Computed values

Crystal	Space group	Case	measured	Theory	Remark	Result
Ga₄AlBN₆	R3	P = 4 GPa	-	mBEEF	doubtful: the pseudopotential, basis or grid may have caused an error	volume 10 Å³ per atom
Ba2SrSb2	P-3m1	-	-	PET-OMat-S+D3(BJ) (machine-learned potential)	-	elastic constant C44 14.06 GPa; Poisson's ratio (Hill average) 0.320; longitudinal speed of sound in a polycrystal 2.981 km/s; transverse speed of sound in a polycrystal 1.533 km/s; elastic Debye temperature 147.2 K
calcium hexafluorotitanate	Fm-3m	-	CaTiF6 (R-3m): volume = 16.99 Å³/atom (diffraction)	HSE06	-	volume 18 Å³ per atom
low-pressure magnesium boron nitride	-	biaxially strained by +1.5% in the (0001) plane	-	PBEsol	-	energy relative to the unstrained cell 3.512 meV/atom; mean in-plane stress, positive in tension 3.058 GPa
NbV₂Au₃	P4/mmm	-	-	PBEsol	-	elastic constant C33 269.3 GPa; elastic constant C44 122.0 GPa; Drude plasma energy (mean over directions) 5.843 eV; Drude plasma energy (in the basal plane) 6.477 eV; Drude plasma energy (along c) 4.304 eV; resistivity times mean free path, ρλ (mean over directions) 6.792 10⁻¹⁶ Ω m²
iron monophosphide	Cmcm	-	-	PBEsol+DMFT	-	largest lasting moment of a d shell in the paramagnet 0.196 μB; largest instantaneous moment of a d shell 1.686 μB; mass enhancement of the quasiparticles 1.324
Na₂LiAgBe₄Sb₄	C2/m	-	-	PBEsol	-	energy of formation -0.1 eV per atom
Y₂Au₂SO₃	Pm	-	-	PBEsol	doubtful	hole mass (harmonic mean over directions) 1.437 m_e
ScAs₃Se₆	R3m	-	-	rVV10	without LO-TO splitting	top optical phonon 272 cm⁻¹
Cs₃TaO₂S₂	Imm2	P = 1 GPa	-	r²SCAN	-	computed band gap 3.7 eV
Ga₄S₄TeSe	Imm2	-	-	LDA	-	shear modulus (Hill average) 20.48 GPa; Young's modulus (Hill average) 50.18 GPa; highest zone-centre vibration of the computed cell 401.3 cm⁻¹; energy of mixing from Ga2S2Te and Ga2S2Se in the I41md structure 1.360 meV/atom; Poisson's ratio (Hill average) 0.225; longitudinal speed of sound in a polycrystal 3.692 km/s
Ca₂Mg₄Pd₃Pt	Amm2	-	-	PBEsol	-	energy of formation -0.6 eV per atom
Nb₂Cr₃Mo	R-3m	biaxially strained by -0.5% in the (0001) plane	-	r²SCAN	-	lowest optical phonon at the zone centre (negative if imaginary) 159.3 cm⁻¹
Rb2CaCl2Br2	I4/mmm	-	-	mBEEF	-	volume 36 Å³ per atom
RbAgTe	P-6m2	-	-	ωB97X	-	computed band gap 5.2 eV
Nb₂MoO₈	P1	-	-	LDA	-	volume 14 Å³ per atom